Simulation summary

orthorhombic praseodymium scandate (based on the r²SCAN-rVV10 crystal structure) was studied in DFT-r2SCAN (remark: of the electrons alone, at long wavelengths), where its index of refraction equals 2.14 and its linear birefringence equals 0.0529. In experiments on PrScO3 (Pnma), the refractive index is 2.2 (film, ellipsometry at 400 nm).